Simulation summary

formula  symmetry  case  method  remark  result  expt.
ordered Cd$_{0.5}$Mg$_{0.5}$CS$_3$  R-3  -  revTPSS  -  directionally averaged hole effective mass (harmonic mean) 1.124 m_e  -
ZrTi$_2$VSi$_4$  Pmmm  -  PET-OMat-S (machine-learned potential)  -  min. optical phonon freq. at Γ (imag. as negative) -34.97 cm^-1  -
ZrSSe  -  atomically thin sheet, +1% biaxial strain in its plane  r2SCAN  doubtful  IP 6.24 eV  -
cesium aluminate  Fd-3m  -  PBEsol  -  a-axis lattice constant 8.121 Å; ρ 4.760 g/cc; nearest-neighbor distance averaged over all atoms 2.160 Å; minimum first-shell distance around Al 1.758 Å; distance from Al to its farthest first-shell neighbor 1.758 Å  a = 8.098 Å (diffraction)